According to r2SCAN, As2 Hf1 Ni1 in P4/nmm has a bulk elastic modulus of 145 GPa.

According to r²SCAN+rVV10, Ge1 Te1 in R3̄m has a bulk elastic modulus of 28 GPa. Experiment gives Ge1 Te1 (rhombohedral, R3m) a bulk modulus of 38.7 GPa (ceramic, 300 K, derived from ultrasonic sound velocities).

According to r2SCAN, Mg4In15Ga in P4/mmm has a bulk elastic modulus of 45 GPa.

According to r2SCAN, Li1 O4 Rb1 S1 in P2₁/c has a bulk elastic modulus of 34 GPa.